DFT results

* monoclinic sulfuryl azide fluoride (Cc), pressure: 1 GPa: HSE06+D3(BJ) cell volume per atom 13.4 Å³ per atom
* LuB2C2 (P4/mbm): MS-B86bl cell volume per atom 9.8 Å³ per atom [experiment: volume 9.76 Å³/atom (diffraction)]
* In2BN2P (Imm2): r²SCAN cell volume per atom 14.3 Å³ per atom
* orthorhombic bromine(I) chloride (Cmcm), biaxial ε∥ = +0.5%, (100) plane: rVV10 (remark: doubtful: it relaxed to a cell whose proportions differ from the given one's by over 8%) cell volume per atom 28.5 Å³ per atom